Calculations on Mo4InC2As in P-6m2 (on the lattice of V4InC2As) with DFT (r2SCAN) yield a mean density of states in a window of roughly ±0.2 eV centred on E$_{F}$ of 0.518 states/eV per atom.

With hybrid DFT (HSE06), we obtain for Mo2 V3 in R-3m (at 6 GPa) a mean density of states in a window of roughly ±0.2 eV centred on E$_{F}$ of 0.542 states/eV per atom.

As measured, C1 N1 Nb1 Ti1 (alloy, Fm-3m) has a Young's modulus of 460 GPa (sound velocity) and a Poisson's ratio of 0.22 (sound velocity). With DFT (PBEsol), we obtain for C1 N1 Nb1 Ti1 in P2/m a mean density of states in a window of roughly ±0.2 eV centred on E$_{F}$ of 0.340 states/eV per atom, a Hill-averaged shear modulus G$_{H}$ of 199.5 GPa, a Young's modulus E in the Hill approximation of 491.4 GPa, a Poisson's ratio ν$_{H}$ in the Hill approximation of 0.231, a polycrystalline longitudinal elastic wave velocity v$_{l}$ of 9.160 km s⁻¹ and a polycrystalline transverse sound velocity of 5.415 km s⁻¹.

With r2SCAN-L, we obtain for Pd1 Sb1 Zr6 in Pm-3 a mean density of states in a window of roughly ±0.2 eV centred on E$_{F}$ of 0.863 states/eV per atom.

Calculations on Hf1 Nb1 O4 in I-4m2 with HSE03 yield a mean density of states in a window of roughly ±0.2 eV centred on E$_{F}$ of 0.577 states/eV per atom.

Calculations on Mo1 N2 W1 in P-6m2 with DFT (r2SCAN) yield a mean density of states in a window of roughly ±0.2 eV centred on E$_{F}$ of 0.664 states/eV per atom and a ⟨v$_{F}$⟩ of 4.822 10⁵ m/s.

Calculations on TiRuCoGa in F-43m (at 2 GPa) with DFT (PBEsol) yield a mean density of states in a window of roughly ±0.2 eV centred on E$_{F}$ of 0.136 states/eV per atom.

Calculations on MgIr2In in P4/mmm with rMS-RPBEl yield a mean density of states in a window of roughly ±0.2 eV centred on E$_{F}$ of 0.304 states/eV per atom and a ⟨v$_{F}$⟩ of 8.110 10⁵ m/s.